Calculated properties

[PBE] cubic SrZrO3 [Pm-3m], at 3 GPa: lattice constant a = 4.149 Å, density = 5.275 g/cm³, mean distance to the nearest neighbour = 2.246 Å, mean distance from the Zr site to its 6 nearest neighbours = 2.074 Å [observed: SrZrO3 (cubic perovskite, Pm-3m) at ambient pressure: a = 4.154 Å; SrZrO3 (cubic, Pm-3m) at ambient pressure: density 5.48 g/cm³ (theoretical density)]
[r2SCAN] Ag3In [P-3m1], -1.2% biaxial strain in the (0001) plane: lattice constant a = 2.991 Å, lattice constant c = 9.608 Å, density = 9.778 g/cm³, mean distance to the nearest neighbour = 2.912 Å, shortest distance from In to its first shell of neighbours = 2.991 Å, longest distance from In to its first shell of neighbours = 3.032 Å
[PBEsol] MnPtNi6 [P4/mmm]: lattice constant a = 3.556 Å, lattice constant c = 7.133 Å, density = 11.09 g/cm³, mean distance to the nearest neighbour = 2.489 Å
[PBE] Mg3Cr6Pt5Cd [R3m, #160]: lattice constant a = 4.328 Å, lattice constant c = 53.15 Å
[PBE] SiGe [P3m1, #156]: lattice constant a = 3.962 Å, lattice constant c = 12.98 Å, density = 3.790 g/cm³, mean distance to the nearest neighbour = 2.409 Å, shortest distance from Si to its first shell of neighbours = 2.358 Å, longest distance from Si to its first shell of neighbours = 2.446 Å
[PBE+D3(BJ)] VOF3 [P21/c, #14], (010)-plane biaxial strain: -1.5%: lattice constant a = 4.778 Å, lattice constant b = 12.64 Å, lattice constant c = 4.719 Å, density = 3.015 g/cm³, mean distance to the nearest neighbour = 1.712 Å, shortest distance from V to its first shell of neighbours = 1.572 Å [observed: VOF3 (P21/c): a = 5.569, b = 5.007, c = 9.341 Å (single crystal, single-crystal X-ray diffraction, on the paper's own axes); unstrained VOF3 (phase not stated): density 2.459 g/cm³ (293 K, pycnometry)]
[PBE] V2RhCo3 [P63/mmc, #194]: lattice constant a = 4.653 Å, lattice constant c = 7.881 Å
[PBEsol] β-CuCl, (0001)-plane biaxial strain: +1.5%: lattice constant a = 3.775 Å, lattice constant c = 6.092 Å, density = 4.373 g/cm³, mean distance to the nearest neighbour = 2.297 Å, shortest distance from Cl to its first shell of neighbours = 2.297 Å, longest distance from Cl to its first shell of neighbours = 2.305 Å [observed: unstrained CuCl (F-43m): density 4.15 g/cm³; unstrained CuCl (wurtzite, P63mc): a = 3.91, c = 6.42 Å (high-temperature phase)]
[PBEsol] Sr2RhO4 [I4/mmm, #139]: lattice constant a = 3.871 Å, lattice constant c = 12.56 Å, density = 6.038 g/cm³, mean distance to the nearest neighbour = 2.101 Å [observed: a = 3.85, c = 12.9 Å (K2MgF4 type)]
[r2SCAN] PbZrO3 [Amm2, #38], under uniaxial strain of +2% in the [010] direction: lattice constant a = 4.115 Å, lattice constant b = 6.013 Å, lattice constant c = 5.982 Å, density = 7.773 g/cm³, mean distance to the nearest neighbour = 2.102 Å, shortest distance from Pb to its first shell of neighbours = 2.342 Å [observed: PbZrO3 (Amm2): a = 4.134, b = 5.89, c = 5.897 Å (diffraction, on the paper's own axes); unstrained PbZrO3 (Pbam): density 8.3 g/cm³]
[PBE] CaMgTa2N4 [I-4m2, #119], (001)-plane biaxial strain: -1.5%: lattice constant a = 4.375 Å, lattice constant c = 9.132 Å, density = 9.162 g/cm³, mean distance to the nearest neighbour = 2.189 Å, shortest distance from Mg to its first shell of neighbours = 2.189 Å, longest distance from Mg to its first shell of neighbours = 2.325 Å
[r2SCAN] Rh2Se3 [R-3c, #167], under 1.5 GPa: lattice constant a = 6.283 Å, lattice constant c = 16.49 Å, density = 7.823 g/cm³, mean distance to the nearest neighbour = 2.462 Å, mean distance from the Se site to its 4 nearest neighbours = 2.486 Å
[LDA] Fe3Co [R-3m, #166]: lattice constant a = 7.791 Å, lattice constant c = 2.395 Å, density = 8.961 g/cm³, mean distance to the nearest neighbour = 2.387 Å
[PBE] MoReSe4, sheet: lattice constant a = 3.243 Å, lattice constant b = 5.786 Å, mean distance to the nearest neighbour = 2.523 Å, height between the outermost atoms = 3.576 Å, shortest distance from Mo to its first shell of neighbours = 2.541 Å, longest distance from Mo to its first shell of neighbours = 2.607 Å
[PBEsol] Te11Se [C2], -1% biaxial strain in the (001) plane: lattice constant a = 14.80 Å, lattice constant b = 8.681 Å, lattice constant c = 5.845 Å, density = 6.561 g/cm³, mean distance to the nearest neighbour = 2.837 Å, shortest distance from Te to its first shell of neighbours = 2.694 Å
[PBE+D3(BJ)] Hf2ZrSiSe8 [Amm2, #38], under 1 GPa: lattice constant a = 5.215 Å, lattice constant b = 7.405 Å, lattice constant c = 14.89 Å, density = 6.401 g/cm³, mean distance to the nearest neighbour = 2.512 Å, shortest distance from Hf to its first shell of neighbours = 2.539 Å
[PBE] Co3NiAl4 [R3, #146], under uniaxial strain of -0.5% in the [11-20] direction: lattice constant a = 6.515 Å, lattice constant c = 7.967 Å, density = 5.862 g/cm³, mean distance to the nearest neighbour = 2.393 Å, shortest distance from Co to its first shell of neighbours = 2.381 Å, longest distance from Co to its first shell of neighbours = 2.896 Å
[PBE] CdZn3O4 [P3m1, #156]: lattice constant a = 3.356 Å, lattice constant c = 11.05 Å, density = 5.741 g/cm³, mean distance to the nearest neighbour = 2.018 Å
[PBE] SnSi5C6 [P3m1, #156], (0001)-plane biaxial strain: -2.4%: lattice constant a = 3.100 Å, lattice constant c = 15.76 Å, density = 4.191 g/cm³, mean distance to the nearest neighbour = 1.898 Å, shortest distance from C to its first shell of neighbours = 1.841 Å, longest distance from C to its first shell of neighbours = 2.041 Å
[PBEsol] Pd4Ni3 [R-3m, #166], (0001)-plane biaxial strain: +1%: lattice constant a = 2.693 Å, lattice constant c = 43.98 Å, density = 10.86 g/cm³, mean distance to the nearest neighbour = 2.526 Å, shortest distance from Ni to its first shell of neighbours = 2.405 Å, longest distance from Ni to its first shell of neighbours = 2.693 Å
[PBE] LiGaAsCl [I212121, #24], (010)-plane biaxial strain: -2%: lattice constant a = 5.841 Å, lattice constant b = 6.109 Å, lattice constant c = 10.32 Å, density = 3.373 g/cm³, mean distance to the nearest neighbour = 2.417 Å, shortest distance from Ga to its first shell of neighbours = 2.388 Å
[PBE] Ag4AlVO6 [F222, #22]: lattice constant a = 7.873 Å, lattice constant b = 8.224 Å, lattice constant c = 18.46 Å, density = 6.729 g/cm³, mean distance to the nearest neighbour = 1.987 Å, shortest distance from V to its first shell of neighbours = 1.842 Å
[PBE] Cu2HgSiSe4 [I-4, #82], (001)-plane biaxial strain: -0.8%: lattice constant a = 5.666 Å, lattice constant c = 11.59 Å, density = 5.998 g/cm³, mean distance to the nearest neighbour = 2.411 Å, shortest distance from Si to its first shell of neighbours = 2.342 Å, longest distance from Si to its first shell of neighbours = 2.342 Å [observed: unstrained Cu2HgSiSe4 (wurtz-stannite, Pmn21): density 6.248 g/cm³ (300 K, X-ray)]
[r2SCAN] W4Ag3 [Fmm2, #42]: lattice constant a = 3.157 Å, lattice constant b = 4.426 Å, lattice constant c = 32.84 Å, density = 15.33 g/cm³, mean distance to the nearest neighbour = 2.718 Å, shortest distance from Ag to its first shell of neighbours = 2.718 Å
[PBEsol] RhCo4 [R-3m]: lattice constant a = 2.531 Å, lattice constant c = 30.36 Å, density = 10.02 g/cm³, mean distance to the nearest neighbour = 2.447 Å, shortest distance from Co to its first shell of neighbours = 2.427 Å, longest distance from Co to its first shell of neighbours = 2.586 Å
[PBE+D3(BJ)] Hf5S6Se2Te2 [Cm, #8], under uniaxial strain of -1% in the [100] direction: lattice constant a = 21.66 Å, lattice constant b = 3.675 Å, lattice constant c = 9.289 Å, density = 6.929 g/cm³, mean distance to the nearest neighbour = 2.585 Å, shortest distance from Hf to its first shell of neighbours = 2.508 Å
[r2SCAN+D3(BJ)] PI3 [P63]: lattice constant a = 7.103 Å, lattice constant c = 7.387 Å, density = 4.236 g/cm³, mean distance to the nearest neighbour = 2.474 Å [observed: a = 7.133, c = 7.414 Å, density 4.18 g/cm³ (hexagonal, X-ray density)]
[PBEsol] rutile SnO2 [P42/mnm, #136], (001)-plane biaxial strain: +2%: lattice constant a = 4.869 Å, lattice constant c = 3.175 Å, density = 6.652 g/cm³, mean distance to the nearest neighbour = 2.072 Å, shortest distance from O to its first shell of neighbours = 2.072 Å, longest distance from O to its first shell of neighbours = 2.110 Å [observed: unstrained SnO2 (cassiterite, P42/mnm): density 6.99 g/cm³ (gem-quality mineral); unstrained SnO2 (tetragonal, P42/mnm): a = 4.761, c = 3.201 Å (polycrystal, minority phase in sintered SnTe pellet, powder XRD Rietveld)]
[r2SCAN] KO3Cl [Pnma, #62]: lattice constant a = 13.09 Å, lattice constant b = 5.563 Å, lattice constant c = 4.634 Å, density = 2.413 g/cm³, mean distance to the nearest neighbour = 1.750 Å, shortest distance from Cl to its first shell of neighbours = 1.489 Å [observed: a = 13.368, b = 5.582, c = 4.65 Å (296 K, diffraction, on the paper's own axes); KO3Cl (P21/m): density 2320 kg/m³ (298 K)]
[PBEsol] wurtzite MgO, (11-20)-plane biaxial strain: -1.5%: lattice constant a = 3.278 Å, lattice constant c = 4.940 Å, density = 2.867 g/cm³, mean distance to the nearest neighbour = 1.965 Å, shortest distance from Mg to its first shell of neighbours = 1.965 Å, longest distance from Mg to its first shell of neighbours = 1.990 Å [observed: unstrained MgO (periclase, Fm-3m): density 3.58 g/cm³ (298 K)]
[PBE] Ti4NbN5 [C2/m]: lattice constant a = 10.06 Å, lattice constant b = 3.026 Å, lattice constant c = 7.435 Å, density = 5.981 g/cm³, mean distance to the nearest neighbour = 2.115 Å, β of the conventional cell = 119.6 °
[PBEsol] Pb2FeNbO6 [Fm-3m, #225], nonmagnetic calculation: lattice constant a = 7.788 Å, density = 9.268 g/cm³, mean distance to the nearest neighbour = 2.084 Å [observed: PbNb0.5Fe0.5O3 (alloy, rhombohedral perovskite, R3m): density 8.47 g/cm³ (ceramic, 298 K, X-ray density, X-ray diffraction)]